Calculated properties

PBEsol run on alpha-quartz silicon dioxide, -3% biaxial strain in the (0001) plane, other dimensions held (remark: without LO-TO splitting) finished: highest Γ-point phonon frequency = 1132 1/cm; vs measured: unstrained SiO2 (P3221): highest zone-centre phonon 1157 cm⁻¹ (1.5 K, infrared reflectivity fit)
PBE run on HfTiCN (space group P4/mmm), -1% biaxial strain in the (001) plane (remark: without LO-TO splitting) finished: highest Γ-point phonon frequency = 604 1/cm